{"compound": "Sc2YLaO6", "space_group": "Pm", "system": "at 3 GPa", "method": "SCAN", "calculated smallest valence-to-conduction band gap at the same k-point [eV]": 3.946}
{"compound": "SiGe", "space_group": "I-4m2", "system": "+1% uniaxial strain along [110]", "method": "r²SCAN", "calculated smallest valence-to-conduction band gap at the same k-point [eV]": 0.701}
{"compound": "ZnMgO2", "space_group": "P3m1", "system": "under uniaxial strain of -1.5% in the [1-100] direction, other dimensions fixed", "expt.": "ZnMgO2 (alloy, P63mc): band gap 4.5 eV (film)", "method": "GLLB-SC", "calculated smallest valence-to-conduction band gap at the same k-point [eV]": 3.879}
{"compound": "Li2As3", "space_group": "C2/m", "method": "HSE06@PBE", "calculated smallest valence-to-conduction band gap at the same k-point [eV]": 0.991}